Computed values

| Formula | Symmetry | Case | experiment | Theory | Remark | Result |
|---|---|---|---|---|---|---|
| triuranium octoxide (U₃O₈) | #65 | +1.5% isotropic strain within the (010) plane | - | r²SCAN | - | largest on-site spin moment 1.056 Bohr magnetons; strain energy E_s 7.473 meV per atom; mean in-plane stress (negative in compression) 5.500 GPa |
| C14H8Fe2N6O4S4 | P-1 | at 6 GPa | - | SCAN | - | largest on-site spin moment 2.636 Bohr magnetons |
| HfZrV2Se8 | P2/m | at 4 GPa | - | HSE06+D3(BJ) | - | largest on-site spin moment 1.394 Bohr magnetons |
| Ca₂CuF₈ | #12 | - | - | r²SCAN | - | largest on-site spin moment 0.587 Bohr magnetons |
| W₂VSe₄Te₂ | #156 | - | - | TASK | - | largest on-site spin moment 1.339 Bohr magnetons |
| La₆IrO₁₂ | #148 | - | - | revPBE0 | doubtful: the run may have ended in a false, metastable or unconverged electronic or spin state | largest on-site spin moment 0.591 Bohr magnetons; median energy of optical transitions 8.600 eV |
| BaLaNiSbO₆ | #8 | under 8 GPa pressure | - | PBE0-1/3 | - | largest on-site spin moment 1.763 Bohr magnetons |
| Ti₂Hf₂O₇ | #12 | - | - | r²SCAN | - | largest on-site spin moment 0.899 Bohr magnetons; median energy of optical transitions 7.627 eV |
| C₁₀H₂₂MnN₄O₁₆P₄ | #2 | under 7.5 GPa pressure | - | SOGGA | - | largest on-site spin moment 4.474 Bohr magnetons |
| Cr₃Zn₃O₈ | #166 | uud state | - | GGA-PBEsol | - | largest on-site spin moment 2.481 Bohr magnetons; total energy with respect to the solution started from parallel spins 22.34 meV per Cr atom; mean density of states in a window of roughly ±0.4 eV centred on E_F 0.544 states/eV per atom; spin polarization near E_F 27.02 % |
| Hf₃ZrCu₄ | #123 | - | - | DFT-LDA | doubtful | largest on-site spin moment 0.000 Bohr magnetons |
| double perovskite Ba₂DySbO₆ | - | - | - | HSE | - | largest on-site spin moment 4.905 Bohr magnetons |
| CsK₂Cr₃Te₆ | #12 | ferromagnetic order | - | optPBE-vdW | - | largest on-site spin moment 3.117 Bohr magnetons |
| V4O5 | I4/m | on the lattice of Ti4O5 | - | HSE | - | largest on-site spin moment 2.263 Bohr magnetons |
| RbKMoCl₄Br₂ | #5 | uniaxial strain ε = -2.4% along [001] | - | r²SCAN | - | largest on-site spin moment 1.500 Bohr magnetons; strain energy E_s 1.103 meV per atom; uniaxial stress (tension positive) -0.497 GPa |
| C₆H₆Cl₆FeO₉Ru₂ | #2 | under 1 GPa pressure | - | rVV10 | - | largest on-site spin moment 3.400 Bohr magnetons |
| LaCmBr₃Cl₃ | #174 | uniaxial strain ε = +3% along [112̄0] | - | MVS | - | largest on-site spin moment 6.579 Bohr magnetons |
| V₂MoTe₆ | #187 | - | - | HSE | - | largest on-site spin moment 1.475 Bohr magnetons |
| Ba₂CuFeO₃S | #129 | -3.6% biaxial strain in (100), no Poisson relaxation | - | HSE | - | largest on-site spin moment 4.133 Bohr magnetons |
| Cs₂NaVClF₅ | #107 | ferromagnetic (001) sheets with alternating magnetization | - | HSE | - | largest on-site spin moment 1.866 Bohr magnetons |
| CaNi₂O₃ | #71 | - | - | HSE | - | largest on-site spin moment 1.719 Bohr magnetons |
| C6H15Cl3CuN2O | Pna21 | at 1.5 GPa | - | B1WC | - | largest on-site spin moment 0.623 Bohr magnetons |
| copper(III) fluoride (CuF₃) | #12 | [010]–[001] shear strain: +3% | - | r²SCAN+D3(BJ) | - | largest on-site spin moment 1.124 Bohr magnetons; median energy of optical transitions 3.580 eV; strain energy E_s 0.411 meV per atom; τ 0.369 GPa |
| CsMnSb | #129 | - | ordered moment 4.31 μB (powder, for Mn, 10 K, neutron diffraction) | r²SCAN+rVV10 | - | largest on-site spin moment 4.101 Bohr magnetons |